C3H9IN6O (P-1): calculated and measured properties

Volume
- calculated, r2SCAN+rVV10: 10.43 Å³/atom
- expt.: 11.02 Å³/atom (293 K, diffraction)